DFT results

r2SCAN meta-GGA predicts that BiIn2O3F3 in P-1 has a mean atomic volume of 13.6 Å^3/atom.
r2SCAN meta-GGA gives FeNi2Te in Amm2 a mean atomic volume of 15.2 Å^3/atom.
HSE06 hybrid DFT predicts that trigonal TlZn3RhSe5 in P3m1, no. 156 has a mean atomic volume of 23.1 Å^3/atom.
As measured, SrZrO3 (Pnma) has a volume of 13.79 Å³/atom (diffraction). r2SCAN meta-GGA gives rhombohedral strontium zirconium trioxide in R-3, no. 148 a mean atomic volume of 15.0 Å^3/atom.
r2SCAN+rVV10 predicts that monoclinic Ba2VSe4 in P21/m, no. 11 has a mean atomic volume of 30.1 Å^3/atom.
r2SCAN meta-GGA gives tetragonal Rb4Nb12O19 in I4/mmm, no. 139 a mean atomic volume of 13.8 Å^3/atom.
r2SCAN meta-GGA predicts that orthorhombic BaCaSi in Pnma, no. 62 has a mean atomic volume of 33.0 Å^3/atom.
r2SCAN+rVV10 gives Lu6Bi9MgTe24 in R3m a mean atomic volume of 34.0 Å^3/atom.